Computed values

compound & space group & system & theory & remark & E_f [eV per atom] & experiment \\
\hline
AlGaP2O8 & C2 & - & WC & doubtful: it includes the strain energy of another functional's geometry & -2.43 & - \\
MoO3 & P4/nmm & - & GGA-PBEsol & - & -1.98 & MoO3 (Pnma): formation enthalpy = -744.5 kJ/mol (powder, combustion calorimetry) \\
Fe4TeS7 & R3 & - & PET-OMat-S (machine-learned potential) & - & -0.40 & - \\
Ga6Te3SeS2 & - & 2D form & r2SCAN+rVV10 & doubtful: it includes the strain energy of another functional's geometry & -0.48 & - \\
In4PSb2As & Pm & - & SCAN & doubtful: it includes the strain energy of another functional's geometry & -0.23 & - \\
Na3LiO2 & Pn-3m & - & GGA-PBEsol & - & -1.31 & - \\
Hg3ZnSe2S2 & Pm & - & GGA-PBEsol & - & -0.30 & - \\
Hf6ZrTiC2N6 & Pm & - & r²SCAN & doubtful: it includes the strain energy of another functional's geometry & -1.73 & - \\
NaLiTaNbO6 & R3 & - & LDA & - & -2.92 & - \\
Mg2ZnCuO4 & Pm & - & MACE-MPA-0 (machine-learned potential) & - & -1.87 & - \\
Y3SbP2 & Immm & - & MACE-MPA-0 (machine-learned potential) & - & -1.43 & - \\
Nb3TiO8 & Cmmm & - & GGA-PBE & - & -2.64 & - \\
ZrTiSi2N4O2 & P1 & - & GGA-PBEsol & - & -1.83 & - \\
Al10Sb5PAs4 & P1 & - & r²SCAN & doubtful: it includes the strain energy of another functional's geometry & -0.42 & - \\
Mo3Fe3Al2C2 & P-4m2 & - & MACE-MPA-0 (machine-learned potential) & - & -0.01 & - \\
B2 YRh & - & - & MACE-MPA-0 (machine-learned potential) & - & -0.85 & formation enthalpy = -152 kJ/mol \\
Ga4AlPAs4 & Imm2 & - & LAK & doubtful: it includes the strain energy of another functional's geometry & -0.52 & - \\
HgZnTe2 & R3m & - & GGA-PBE & - & -0.29 & - \\
orthorhombic LaTaO4 & - & - & vdW-DF-C09 & doubtful: it includes the strain energy of another functional's geometry & -3.51 & - \\
Li2GeS3 & Cc & - & PET-MAD-S 1.6 (machine-learned potential) & - & -1.06 & - \\
Ba3SrTe4 & Pm-3m & - & GGA-PBEsol & - & -1.75 & - \\
RuRhCo2 & P4/mmm & - & GGA-PBE & - & 0.12 & - \\
BaGa3Au2 & P-3m1 & - & LDA & - & -0.45 & - \\
Si3C2Ge & C2 & - & LDA & doubtful: it includes the strain energy of another functional's geometry & 0.10 & - \\
TiAl4 & C2/m & - & r2SCAN+rVV10 & doubtful: it includes the strain energy of another functional's geometry & -0.20 & - \\
In5Ga3Al2Sb10 & Pm & - & GGA-PBE & - & -0.12 & - \\
ScGeSbTe3Se & Pm & - & GGA-PBE & doubtful: it includes the strain energy of another functional's geometry & -0.56 & - \\
Zn3CdTe4 & P-43m & - & PET-MAD-S 1.6 (machine-learned potential) & - & -0.58 & - \\
Na3LiCu4O4 & Imm2 & - & MACE-MPA-0 (machine-learned potential) & - & -1.11 & - \\
Al3InGa2As6 & P1 & - & LAK & doubtful: it includes the strain energy of another functional's geometry & -0.51 & - \\
Cs4Si2AsP3 & Cm & - & MACE-MPA-0 (machine-learned potential) & - & -0.49 & - \\
Be6P2BiAs & Fmm2 & - & GGA-PBEsol & - & 0.01 & - \\